A15 IrV3 (space group Pm-3n, No. 223) / r2SCAN (remark: without LO-TO splitting) / highest optical phonon frequency at Γ: 345 cm-1
Au3PS4 (space group P-43m, No. 215) / HSE06 (remark: without LO-TO splitting) / highest optical phonon frequency at Γ: 462 cm-1
GaIrFeHf (space group F-43m, No. 216) / MACE-MPA-0 (machine-learned potential) (remark: without LO-TO splitting) / highest optical phonon frequency at Γ: 170 cm-1
GaMnP2O8 (space group C2, No. 5) / r2SCAN (remark: without LO-TO splitting) / highest optical phonon frequency at Γ: 1164 cm-1
BAl3SbAs3 (space group P3m1, No. 156) / r2SCAN (remark: without LO-TO splitting) / highest optical phonon frequency at Γ: 590 cm-1
Bi4CaSr3K2Rb2 (space group Fmm2, No. 42) / r2SCAN (remark: without LO-TO splitting) / highest optical phonon frequency at Γ: 176 cm-1
SnMgCu2SSe3 (space group Cm, No. 8), on the lattice of Cu2CdSnSSe3 / r2SCAN (remark: without LO-TO splitting) / highest optical phonon frequency at Γ: 317 cm-1
gallium orthovanadate (space group I-4, No. 82), at 2 GPa / HSE06 (remark: without LO-TO splitting) / highest optical phonon frequency at Γ: 993 cm-1
Li2RbCsI4 (space group Imm2, No. 44) / r2SCAN (remark: without LO-TO splitting) / highest optical phonon frequency at Γ: 321 cm-1
ZnIr2Ba2 (space group R-3m, No. 166) / PBEsol (remark: without LO-TO splitting) / highest optical phonon frequency at Γ: 233 cm-1
Ga2GeSe (space group I-42d), at 6 GPa / r2SCAN (remark: without LO-TO splitting) / highest optical phonon frequency at Γ: 323 cm-1
CaAuSb (space group P63mc) / HSE06 (remark: without LO-TO splitting) / highest optical phonon frequency at Γ: 212 cm-1
Pd3Ge (space group Pm-3m, No. 221) / HISS (remark: without LO-TO splitting) / highest optical phonon frequency at Γ: 230 cm-1
YHCl2 (space group P6_3/mmc, No. 194), on the lattice of LaHCl2 / rVV10 (remark: without LO-TO splitting) / highest optical phonon frequency at Γ: 880 cm-1
Mg2Ca4Sb3As (space group Cm, No. 8) / PBEsol (remark: without LO-TO splitting) / highest optical phonon frequency at Γ: 275 cm-1
C2HgN2S2 (space group P21/c), on the lattice of C2HgN2Se2 / PET-MAD-S 1.6+D3(BJ) (machine-learned potential) (remark: without LO-TO splitting) / highest optical phonon frequency at Γ: 2105 cm-1 [experimental value: unstrained C2HgN2S2 (C2/m): highest zone-centre phonon 2112 cm⁻¹ (Raman spectroscopy)]